First-principles data

* CsTl3Sn2Cl12 (space group P-4m2): PBEsol calculated band gap 2.3 eV
* NiZnGaBi (space group P3m1): LDA density of states within about 0.2 eV of the Fermi level 0.367 states/eV per atom, mean Fermi velocity 8.227 10⁵ m/s
* CrB-type TaB (001) surface, t_film = 6.3 Å: r2SCAN calculated band gap 0.0 eV; vs experiment: bulk TaB (Cmcm): band gap = 0 eV (a metal, no gap)
* PAsO4 (space group Pnma), Ge-for-P substitution, substituted fraction x = 1/8: r2SCAN+D3(BJ) net spin moment of the cell 1 μB, largest spin moment on one atom 0.668 μB
* MgTa2O6 (space group Pmn21), neutral Ta vacancy defect, vs. pure elements, 36 atoms/cell: PBEsol formation energy 17.9 eV
* Hf2SnS6, two-dimensional (2D) nanosheet: HSE06@PBE electron affinity 5.1 eV
* Pt2CuAl6 (space group P-3m1), neutral Cu vacancy defect, 36 atoms per supercell: PBEsol (remark: doubtful) density of states within about 0.4 eV of the Fermi level 0.335 states/eV per atom
* CoNi2Si6 (11-20) surface (space group P-3m1), t_film = 7.6 Å: WC density of states within about 0.2 eV of the Fermi level 0.288 states/eV per atom
* TaNbCN (11-20) surface (space group R3m), t_film = 9.5 Å: PBE work function 3.8 eV
* L10 CoNi: r2SCAN density of states within about 0.2 eV of the Fermi level 0.710 states/eV per atom, mean Fermi velocity 4.394 10⁵ m/s, spin polarisation near the Fermi level -64.48 %, largest spin moment on one atom 1.926 μB; vs experiment: CoNi (alloy, Fm-3m): ordered moment = 1.8 μB (for Co, neutron diffuse scattering)
* In3Al2BP3Sb3 (space group P31m): PET-OMat-S (machine-learned potential) longitudinal speed of sound in a polycrystal 4.689 km/s, transverse speed of sound in a polycrystal 2.647 km/s, elastic Debye temperature 295.7 K
* ZnCdP4 (space group F222): HSE03 (remark: doubtful: it includes the strain energy of another functional's geometry) energy of mixing from CdP2 and ZnP2 in the I4122 structure -1.763 meV/atom
* AgAuS (space group Cmcm): PBEsol calculated smallest direct gap 0.387 eV
* L12 Pd3Fe: PBE magnetic moment 1.1 μB per atom; vs experiment: saturation moment per atom = 1.06 μB (Cu3Au type, 300 K)
* Fe3Co2Pd (100) surface (space group Cmmm), t_film = 4.0 Å: PBE magnetic moment 2.2 μB per atom
* SnHfGe2O8 (space group P2): r2SCAN+rVV10 (remark: doubtful) hole mass (harmonic mean over directions) 1.491 m_e